Simulation summary

crystal	symmetry	system	method	remark	result	observed
(10-10)-oriented SrTe surface	P63/mmc, #194	15.9 Å thick	GW (G0W0@r2SCAN)	-	calculated minimum direct band gap 3.485 eV	bulk SrTe (Fm-3m): smallest direct gap 3.6 eV (optical spectroscopy)
rock-salt SrS	-	-	rev-vdW-DF2	-	cell volume per atom 27 Å^3/atom	volume 27.14 Å³/atom (diffraction)
Y3Sc3In2N8	Pm, #6	lead substitutional on indium (site 1 of 2), 1/4 substitution	HSE06	-	calculated largest energy gap near the Fermi level 0.946 eV; calculated E_LUMO − E_HOMO 0.000 eV	-
LaTe2S	-	neutral lanthanum vacancy in a sheet, 32-atom simulation cell, with respect to the elemental phases	r2SCAN	doubtful	formation energy 7.2 eV	-
Nb2CuZn3	P63/mmc	-	HSE06	doubtful: it includes the strain energy of another functional's geometry	E_form -0.1 eV atom⁻¹	-
Sc3PdSn2	P4/mmm, #123	-	HSE06	-	calculated bandgap 0.0 eV	-
BaIrP	P213, #198	carbon substitutional on phosphorus, 1/16 substitution	HSE06	-	substitution energy 4.0 eV	-
Mg2Cd2S3Se	Cm	-	PET-OMat-S (machine-learned potential)	-	cell volume per atom 25 Å^3/atom	-
Ba2TiMnSe6	-	slab cut parallel to the (10-10) plane, thickness ~12 Å, Te replacing the outermost Se atoms	HISS	-	total magnetic moment per atom 0.3 μB per atom	-
(100)-oriented CeTiGe surface	I4/mmm, #139	8.0 Å thick	PBEsol	-	surface energy per unit area 1.5 J/m²	-
(110)-oriented CuInS2 surface	Pnma, #62	9.2 Å thick	HSE06	-	mean nearest-neighbour distance 2.305 Å; film thickness (nucleus to nucleus) 10.36 Å; shortest nearest-neighbor distance 2.139 Å	-
SrNiGa3	I4mm, #107	neutral boron interstitial, 25-atom simulation cell, with respect to the elemental phases	WC	doubtful: it includes the strain energy of another functional's geometry	formation energy 1.2 eV	-
BaMgAuZn	R3m, #160	-	r2SCAN	-	DOS near E_F (about ±0.4 eV) 0.562 states/eV per atom	-
AgAlO2	P63/mmc, #194	molybdenum substitutional on silver, 1/8 substitution	vdW-DF2	doubtful: the moment doesn't fit the electron count, so bands are partly filled on this k-mesh	net spin magnetization integrated over the cell 4.518 μB; largest atomic spin magnetic moment 3.236 μB	-
CoAg	R-3m	-	HSE06	-	largest atomic spin magnetic moment 2.216 μB	-
Hf2Sn3Se10	C2/m	sheet, 1 layer	rVV10	-	mean nearest-neighbour distance 2.728 Å; thickness d from the bottommost to the topmost atom 3.336 Å; unit-cell parameter a 3.818 Å; cell parameter along the b axis 17.10 Å	-